[vdW-DF-C09] orthorhombic iron(III) vanadate (FeVO4) [Immm]: net spin moment = 0.00 μB/atom
[DFT-PBEsol] rhombohedral lithium gallium disulfide (LiGaS2) [R3m]: electron effective mass = 0.19 mₑ
[DFT-PBE] BaAl4 [I4/mmm], -4.5% biaxial strain in the (100) plane: volume per atom = 22.4 Å3/atom
[DFT (LDA)] NaAlSSe [R3m]: mass per unit volume = 2.740 g/cm3, mean nearest-neighbor separation = 2.316 Å, unit cell dimension a = 3.941 Å, unit-cell edge length c = 21.76 Å, average Na-site bond length (4 nearest neighbors) = 2.648 Å
[PBE+D3(BJ)] rhombohedral ordered HTa0.5Nb0.5S3 [R3]: E_form = -0.56 eV atom⁻¹
[DFT-PBEsol] SnS2, sheet, on the lattice of PtS2: calculated bandgap = 1.39 eV
[PBE+D3(BJ)] orthorhombic BaZrTe6 [Amm2], (001) in-plane biaxial strain of +1.5%, no out-of-plane cell relaxation: mean nearest-neighbor separation = 3.110 Å, shortest Zr–neighbor distance in the first coordination shell = 2.932 Å, maximum distance from Zr to its first-shell neighbors = 3.228 Å
[MACE-MPA-0 (machine-learned potential)] monoclinic ordered Sn0.2Ge0.8Te [Cm]: G_VRH = 13.87 GPa, E_VRH = 35.84 GPa, Voigt-Reuss-Hill Poisson ratio ν_VRH = 0.292, longitudinal sound speed in the polycrystalline material = 2.836 km/s, transverse wave speed c_T in a polycrystalline solid = 1.537 km/s, Debye temperature Θ_D from the average sound velocity = 165.0 K
[DFT-PBE] tetragonal LaMn4P4 [I4/m]: E_form = -0.68 eV atom⁻¹
[MACE-MPA-0 (machine-learned potential)] pyrochlore lead pyrotantalate: E_form = -2.43 eV atom⁻¹
[DFT-PBEsol] TiTaCoAl3 [Amm2], +1.5% biaxial strain in the (010) plane: N(E) within ~0.2 eV of E_F = 0.468 states/eV per atom, strain energy per atom = 3.834 meV per atom, average in-plane stress (σ_xx + σ_yy)/2 (tensile > 0) = 2.893 GPa
[DFT-PBEsol] cubic HfNiSi [F-43m]: mass per unit volume = 9.413 g/cm3, mean nearest-neighbor separation = 2.477 Å, unit cell dimension a = 5.720 Å, average Ni-site bond length (8 nearest neighbors) = 2.477 Å
[PET-MAD-S 1.6 (machine-learned potential)] Ga5AlAs6 [R3] (remark: without LO-TO splitting): highest-frequency Γ mode without LO–TO splitting = 349 1/cm
[r2SCAN+D4] zinc-blende mercury(II) selenide: volume per atom = 29.3 Å3/atom [experimental value: volume 28.15 Å³/atom (diffraction)]
[vdW-DF-cx] Mo6C5 [C2/m], +3% uniaxial strain along [100], other dimensions held: calculated bandgap = 0.00 eV
[PET-MAD-S 1.6+D3(BJ) (machine-learned potential)] rhombohedral gallium monotelluride (GaTe) [R3m]: volume per atom = 30.3 Å3/atom [experimental value: GaTe (C2/m): volume 29.94 Å³/atom (diffraction)]
[MACE-MPA-0 (machine-learned potential)] monoclinic Fe5Co3B4 [Cm], -1.6% isotropic strain within the (010) plane: strain energy per atom = 6.988 meV per atom, average in-plane stress (σ_xx + σ_yy)/2 (tensile > 0) = -8.080 GPa
[PET-MAD-S 1.6 (machine-learned potential)] tetragonal ordered Ba0.5Sr0.5ZrO3 [P4/mmm]: lowest optical phonon frequency at Γ (imaginary shown as negative) = -30.81 1/cm
[DFT-PBE] orthorhombic Ag3Cu3Bi2 [Pmm2], using the Ag3Cu3Sn2 cell parameters: mean nearest-neighbor separation = 2.714 Å, average Bi-site bond length (12 nearest neighbors) = 2.930 Å
[DFT-PBE] orthorhombic Ba3ZrTiSnO9 [Amm2]: unit cell dimension a = 4.175 Å, length of lattice vector b = 5.859 Å, unit-cell edge length c = 17.58 Å, mass per unit volume = 6.285 g/cm3, mean nearest-neighbor separation = 2.207 Å
[PET-OMat-S (machine-learned potential)] tetragonal SrCuGaP2 [I-4m2]: G_VRH = 23.71 GPa, E_VRH = 62.97 GPa, stiffness matrix element C11 = 141.1 GPa, stiffness matrix element C12 = 22.25 GPa, stiffness matrix element C13 = 32.42 GPa, stiffness matrix element C33 = 97.66 GPa
[BLYP] hexagonal Au2AgSn [P-6m2], +1.6% isotropic strain within the (0001) plane: volume per atom = 24.9 Å3/atom
[HSE06@PBE] tetragonal ordered Mg0.5Zn0.5O [P-4m2], -1.2% isotropic strain within the (100) plane: calculated bandgap = 3.61 eV [experimental value: Mg0.5Zn0.5O (alloy, P63mc): band gap 4.5 eV (film)]
[DFT (r2SCAN)] MnCo [Pm-3m]: N(E) within ~0.2 eV of E_F = 0.770 states/eV per atom, avg. Fermi velocity v_F = 3.510 10⁵ m/s, spin polarisation of the electronic states near the Fermi level = 81.14 %, G_VRH = 113.3 GPa, E_VRH = 286.3 GPa, stiffness matrix element C11 = 316.7 GPa